Simulation summary

GW (G0W0 from PBE) gives LiGaSSe in P3m1 a calculated energy band gap of 1.67 eV. HSE06 predicts that an atomically thin sheet of rhombohedral GeSb2Se2Te2 in R3m, no. 160 (1-layer-thick film) (remark: doubtful: the step to a band edge, which was taken from another method's bands, may not hold here) has a calculated energy band gap of 0.82 eV. vdW-DF predicts that D022 VAl3 has a calculated energy band gap of 0.00 eV. PBEsol predicts that the (010) face of monoclinic Ga3AlP2As2 in Cm, no. 8 (7.9 Å thin film) has a calculated energy band gap of 1.06 eV. In the lab, bulk NbP (I41md) shows a band gap of 0 eV (a metal, no gap). HSE03 gives the (110) face of tetragonal NbP in I41md, no. 109 (14.2 Å thin film) (remark: doubtful: the gap is so narrow that the bands may be crossed or inverted) a calculated energy band gap of 0.14 eV. HSE06@PBE predicts that a slab model of the (11-20) surface of ordered In0.5Ga0.5N (around 8 Å in thickness, indices relative to the ordered structure's axes) has a calculated energy band gap of 1.78 eV. In experiments on BiI (C2/m), the band gap is 0.09 eV (ARPES). HSE06 predicts that beta-BiI has a calculated energy band gap of 1.22 eV. Measurements on bulk In2S3 (β, I41/amd) find a band gap of 2.0 eV. HSE06@PBE gives the (10-11) face of corundum-type In2S3 (11.0 Å thin film) a calculated energy band gap of 1.84 eV. PBE gives the (10-10) face of rhombohedral CoMn in R-3m, no. 166 (4.9 Å thin film) (remark: doubtful) a calculated energy band gap of 0.00 eV. PBE predicts that the (100) face of orthorhombic YAlSi in Cmcm, no. 63 (4.0 Å thin film) has a calculated energy band gap of 0.00 eV. PBE0@PBE gives Sr2HfZrO6 in I4/m a calculated energy band gap of 6.48 eV. Experiment gives bulk AlP (F-43m) a band gap of 2.42 eV (298 K). HSE06@PBE predicts that the (110) face of zinc-blende AlP (11.7 Å thin film) has a calculated energy band gap of 2.01 eV.